Computed values

| compound | symmetry | system | functional | mean atomic volume [Å³/atom] | experiment |
|---|---|---|---|---|---|
| Co3ScB2 | P6/mmm, hexagonal | - | r²SCAN+rVV10 | 10.0 | volume 10.23 Å³/atom (diffraction) |
| AuBa4LiC2O10 | I-42m, tetragonal | - | MACE-MPA-0 (machine-learned potential) | 15.1 | - |
| α-HgS | - | - | r²SCAN+D4+SOC | 24.4 | volume 23.55 Å³/atom (diffraction) |
| Al4Ga3Ca | P4/mmm, tetragonal | - | r²SCAN | 19.5 | - |
| Ga4N3P | P-43m | - | r²SCAN+D3(BJ)-ATM | 13.3 | - |
| IrB | P63/mmc, hexagonal | - | HSEsol | 10.1 | - |
| CdTlPSe | R3m | - | GGA-PBEsol | 27.7 | - |
| InRuZr2 | P4/mmm, tetragonal | - | GGA-PBEsol | 19.4 | - |
| Al3PAsSb | P3m1, trigonal | - | PBE0 | 24.0 | - |
| cubic Na3PSe4 | I-43m | - | DFT-LDA | 22.4 | - |
| Y2C | P63/mmc, hexagonal | - | PET-OMAD-S (machine-learned potential) | 22.6 | Y2C (R-3m): volume 22.71 Å³/atom (diffraction) |
| zinc-blende MgSe | F-43m | +2.4% biaxial strain in the (111) plane | PBEsol+D3(BJ) | 26.0 | - |
| Rb2I2BrCl | Cm, monoclinic | - | r²SCAN | 43.8 | - |
| PdSe2F | C2221 | +2% uniaxial strain along [100] | r²SCAN | 19.2 | - |
| HgSn3S4 | Cmmm, orthorhombic | - | HSE | 23.5 | - |
| Hf2CSn | R-3m | - | vdW-DF2 | 18.8 | - |
| AgCu5Pt2La4 | Fmm2, orthorhombic | - | HISS | 22.2 | - |
| SnGaInZnN4 | Pm, monoclinic | - | GGA-PBEsol | 13.4 | - |
| Rb2GeClBr3 | Immm, orthorhombic | - | HSE | 35.8 | - |
| ordered Sr0.75Ca0.25S | P4/mmm, tetragonal | - | MACE-MPA-0+D3(BJ) (machine-learned potential) | 25.8 | - |
| Ga2AuCu3Ca4 | Cm, monoclinic | - | GGA-PBEsol | 20.6 | - |
| Na2Cu2HfTe4 | C2/m | - | r²SCAN+D3(BJ)-ATM | 25.1 | - |
| W4GaInCu2O16 | C2, monoclinic | - | r²SCAN | 11.2 | - |
| WVSiGe3 | Cm | - | PET-OMAD-S (machine-learned potential) | 14.2 | - |